Computed values

At the r²SCAN+D4 level, In₂Al₄P₃As₃ (space group #156) shows a hole effective mass (harmonic mean over directions) of 0.331 m0.

At the r²SCAN+D3(BJ) level, BF₂ (space group #14) (at 2 GPa) (remark: without LO-TO splitting) shows a highest optical phonon frequency at Γ of 1430 1/cm.

According to M06, BaZrS₃ (space group #65) has a calculated band gap of 2.25 eV. As measured, BaZrS3 (Pnma) has a band gap of 1.78 eV (powder, diffuse reflectance).

At the TM level, SiSn (space group Cm) (at 3 GPa) shows a density of states N(E) averaged over approximately E_F ± 0.2 eV of 0.066 states/eV per atom.